DFT results

LaAuSb2 in P4/nmm by r²SCAN -> unit-cell parameter a 4.454 angstrom, cell parameter along the c axis 10.689 angstrom; vs experiment: a = 4.436, c = 10.432 Å (diffraction)
skutterudite Os₄LaSb₁₂ by optB86b-vdW -> unit-cell parameter a 9.377 angstrom; vs experiment: a = 9.303 Å (X-ray diffraction)
PbBrF in P4/nmm by OFR2 -> unit-cell parameter a 4.146 angstrom, cell parameter along the c axis 7.569 angstrom; vs experiment: a = 4.18, c = 7.59 Å (PbFCl type)
Ta₂Rb₃AsS₁₁ in Cc by HSE06 -> unit-cell parameter a 14.647 angstrom, unit-cell edge length b 13.369 angstrom, cell parameter along the c axis 9.864 angstrom, ∠(a, c) 97.94 degrees
hcp Cd in P63/mmc by BEEF-vdW -> unit-cell parameter a 3.165 angstrom, cell parameter along the c axis 5.474 angstrom; vs experiment: a = 2.979, c = 5.617 Å (hcp, 298 K)
orthorhombic α-CuSCN by revPBE+D3 -> unit-cell parameter a 6.475 angstrom, unit-cell edge length b 10.975 angstrom, cell parameter along the c axis 7.036 angstrom; vs experiment: a = 6.662, b = 10.994, c = 7.224 Å (diffraction, on the paper's own axes)
Ba₃P₃O₁₀Cl in Pca2₁ by AM05 -> unit-cell parameter a 14.313 angstrom, unit-cell edge length b 5.597 angstrom, cell parameter along the c axis 14.256 angstrom; vs experiment: a = 14.277, b = 5.597, c = 14.159 Å (293 K, diffraction, on the paper's own axes)
alpha-KHF₂ in I4/mcm by B3LYP -> unit-cell parameter a 5.714 angstrom, cell parameter along the c axis 6.883 angstrom; vs experiment: a = 5.67, c = 6.81 Å (tetragonal)
Sn₂ZnK₂Se₆ in P4/ncc by PBE -> unit-cell parameter a 8.458 angstrom, cell parameter along the c axis 19.880 angstrom; vs experiment: a = 8.151, c = 19.57 Å (293 K, diffraction)
In₆S₇ in P2₁/m by LAK -> unit-cell parameter a 9.347 angstrom, unit-cell edge length b 3.970 angstrom, cell parameter along the c axis 17.825 angstrom, ∠(a, c) 102.27 degrees; vs experiment: a = 9.09, b = 3.887 Å (crystal structure determination, on the paper's own axes)
L12 LuPt3 in Pm-3m by HSE06 -> unit-cell parameter a 4.051 angstrom; vs experiment: a = 4.027 Å (X-ray powder diffraction)
Mn₂SiO₄ in Pnma by r2SCAN+U -> unit-cell parameter a 10.587 angstrom, unit-cell edge length b 6.272 angstrom, cell parameter along the c axis 4.903 angstrom; vs experiment: a = 10.599, b = 6.253, c = 4.901 Å (neutron powder diffraction, on the paper's own axes)